{"compound": "Hf₂Ta₃NbC₆", "space_group": "Pm, monoclinic", "method": "LDA", "remark": "doubtful: it includes the strain energy of another functional's geometry", "formation energy per atom [eV atom⁻¹]": -0.79}
{"compound": "Ge₄WPbO₈", "space_group": "P2/m, monoclinic", "method": "PBEsol", "formation energy per atom [eV atom⁻¹]": -1.30}
{"compound": "YAsGa₄Al₂N₈", "space_group": "I-4m2, tetragonal", "method": "PET-OMat-S (machine-learned potential)", "formation energy per atom [eV atom⁻¹]": -0.56}
{"compound": "MgZnTe₂", "space_group": "Amm2, orthorhombic", "method": "rev-vdW-DF2", "formation energy per atom [eV atom⁻¹]": -0.43}
{"compound": "BiFeO₂S", "space_group": "Pmm2, orthorhombic", "method": "optB88-vdW", "remark": "doubtful: it includes the strain energy of another functional's geometry", "formation energy per atom [eV atom⁻¹]": -0.85}
{"compound": "VSn₃S₄Se₄", "space_group": "P-3m1, trigonal", "method": "LDA", "remark": "doubtful: it includes the strain energy of another functional's geometry", "formation energy per atom [eV atom⁻¹]": -0.51}
{"compound": "LaCuGa₃", "space_group": "I-4m2, tetragonal", "method": "PBE+D3", "formation energy per atom [eV atom⁻¹]": -0.55}
{"compound": "CdZnO₂", "space_group": "P-6m2, hexagonal", "method": "PBEsol", "remark": "doubtful: it includes the strain energy of another functional's geometry", "formation energy per atom [eV atom⁻¹]": -1.09}
{"compound": "spinel HgAl₂S₄", "method": "LDA", "remark": "doubtful: it includes the strain energy of another functional's geometry", "formation energy per atom [eV atom⁻¹]": -1.00}
{"compound": "MoVP₂Br₂", "space_group": "P-6m2, hexagonal", "method": "r2SCAN+rVV10", "formation energy per atom [eV atom⁻¹]": -0.16}
{"compound": "BaHfS3", "space_group": "I4/mcm", "method": "r2SCAN", "remark": "doubtful: it includes the strain energy of another functional's geometry", "formation energy per atom [eV atom⁻¹]": -2.15}
{"compound": "CaV₂Si₂O₈", "space_group": "P-3c1, trigonal", "method": "PBE+U", "formation energy per atom [eV atom⁻¹]": -2.98}
{"compound": "Ba2ZrTiO6", "space_group": "P4/mmm", "method": "LDA", "remark": "doubtful: it includes the strain energy of another functional's geometry", "formation energy per atom [eV atom⁻¹]": -3.56}
{"compound": "Au₂In₆Sn", "space_group": "P-3m1, trigonal", "method": "PBE", "remark": "doubtful: it includes the strain energy of another functional's geometry", "formation energy per atom [eV atom⁻¹]": -0.13}
{"compound": "ilmenite-type LiNbO₃", "space_group": "R-3, rhombohedral", "method": "PBE", "formation energy per atom [eV atom⁻¹]": -2.60, "measured": "LiNbO3 (rhombohedral, R3c): formation enthalpy -1342 kJ/mol (powder, 298 K, oxide melt solution calorimetry with thermochemical cycle)"}
{"compound": "MoP", "space_group": "P-6m2", "method": "PBEsol", "formation energy per atom [eV atom⁻¹]": -0.76}
{"compound": "Al₆As₅Sb", "space_group": "Cm, monoclinic", "method": "WC", "formation energy per atom [eV atom⁻¹]": -0.40}
{"compound": "NaSrNbBiO₆", "space_group": "F-43m, cubic", "method": "MACE-MPA-0 (machine-learned potential)", "formation energy per atom [eV atom⁻¹]": -2.19}
{"compound": "ZrTiSi₂", "space_group": "Pmc2₁, orthorhombic", "method": "PBE", "remark": "doubtful: it includes the strain energy of another functional's geometry", "formation energy per atom [eV atom⁻¹]": -0.83}
{"compound": "Mg3Zn2O5", "space_group": "R-3m", "method": "PBEsol", "formation energy per atom [eV atom⁻¹]": -2.20}
{"compound": "B₆P", "space_group": "R-3m, rhombohedral", "method": "RPBE+D3", "formation energy per atom [eV atom⁻¹]": -0.33, "measured": "formation enthalpy -129.7 kJ/mol (298 K, from white phosphorus; uncertainty up to 25 kcal/mol; assumed Debye temperature used, vapour equilibrium)"}
{"compound": "ZrVGe₄", "space_group": "F222, orthorhombic", "method": "WC", "remark": "doubtful: it includes the strain energy of another functional's geometry", "formation energy per atom [eV atom⁻¹]": -0.39}
{"compound": "Li₂NiAlO₄", "space_group": "C2/m, monoclinic", "method": "PBEsol", "formation energy per atom [eV atom⁻¹]": -2.07}
{"compound": "SnSiO4", "space_group": "C2", "method": "LDA", "formation energy per atom [eV atom⁻¹]": -2.19}
{"compound": "InAl₃N₃As", "space_group": "P3m1, trigonal", "method": "PET-MAD-S 1.6 (machine-learned potential)", "formation energy per atom [eV atom⁻¹]": -0.72}
{"compound": "RbCo2F5", "space_group": "Imma", "method": "PBE+U", "formation energy per atom [eV atom⁻¹]": -2.48}
{"compound": "TiO₂", "space_group": "P6₂22, hexagonal", "method": "rSCAN", "formation energy per atom [eV atom⁻¹]": -3.18, "measured": "TiO2 (phase not stated): formation enthalpy -218 kcal/mol (291 K, crystalline)"}
{"compound": "TiWN₂", "space_group": "P-6m2, hexagonal", "method": "PBEsol", "formation energy per atom [eV atom⁻¹]": -1.19}
{"compound": "Zr₂PtZn", "space_group": "P4mm, tetragonal", "method": "LDA", "remark": "doubtful: it includes the strain energy of another functional's geometry", "formation energy per atom [eV atom⁻¹]": -0.53}
{"compound": "Ca₂Hg₃Si", "space_group": "R-3m, rhombohedral", "method": "PBE", "formation energy per atom [eV atom⁻¹]": -0.22}
{"compound": "Ge₃Si₅", "space_group": "C2/c, monoclinic", "method": "PET-OMAD-S (machine-learned potential)", "formation energy per atom [eV atom⁻¹]": 0.01}
{"compound": "BaSrHfTiO6", "space_group": "P42/mmc", "method": "optB88-vdW", "remark": "doubtful: it includes the strain energy of another functional's geometry", "formation energy per atom [eV atom⁻¹]": -3.68}